| Compound | Symmetry | Case | Theory | Theoretical minimum direct band gap [eV] | experiment |
|---|---|---|---|---|---|
| ordered MgGe₀.₅Si₀.₅N₂ | Pc, monoclinic | [100], [010] shear strain component = +4.5% | GGA-PBEsol | 3.545 | - |
| ordered In₀.₂₅Al₀.₇₅P₀.₅As₀.₅ | Pm, monoclinic | +1.6% (001) biaxial strain | MS2 | 1.534 | - |
| ilmenite-type MgTiO₃ | - | at a pressure of 3 GPa | PBE0 | 6.079 | MgTiO3 (geikielite, R-3) at ambient pressure: band gap 3.7 eV |
| Sc2CH2 | I-4m2 | - | HSE | 2.385 | - |
| 3R-MoSe₂ | - | -3% (0001) biaxial strain | HSE06@PBE | 2.101 | unstrained MoSe2 (P63/mmc): smallest direct gap 1.47 eV (single crystal, optical absorption) |
| F3 P3 Pt1 Ta2 | Cm, monoclinic | - | HSEsol | 0.928 | - |
| InGaSe2 | - | sheet, -1% uniaxial strain along a shortest lattice vector | GGA-PBEsol | 1.609 | - |
| α-Ge₃N₄ | - | at a pressure of 4 GPa | HSE06@PBE | 3.977 | - |
| C5 Ge1 Si5 Sn1 | P3, trigonal | - | HSE06@PBE | 2.620 | - |
| Cs2Ca2Cl3Br3 | Pmm2 | - | HSE06@PBE | 5.839 | - |
| HfSi3O8 | Immm | - | GGA-PBEsol | 3.483 | - |
| ordered Sn₀.₁₂₅Si₀.₈₇₅ | Pm, monoclinic | - | B3PW91 | 1.119 | - |
| ordered In₀.₅Al₀.₅As₀.₅P₀.₅ | Pmm2, orthorhombic | - | PBE0 | 2.526 | - |
| Na2OsO4 | P-62m | -3.6% biaxial strain in the (0001) plane | HSE06@PBE | 1.842 | - |
| Mg2ZnO3 | P-3m1 | - | PBE+D3(BJ) | 3.233 | - |
| Ba2Sb2O5 | P21/c | -1% biaxial strain in the (001) plane | GGA-PBE | 1.846 | - |